Crystal; Symmetry; System; Method; Calculated smallest direct gap [eV]; experimental value
h-BN; P63/mmc; +1.2% biaxial strain in the (0001) plane; GW (G0W0@PBEsol); 4.995; BN (hexagonal layered, P63/mmc): smallest direct gap = 6.36 eV (film, 300 K, photocurrent excitation spectroscopy)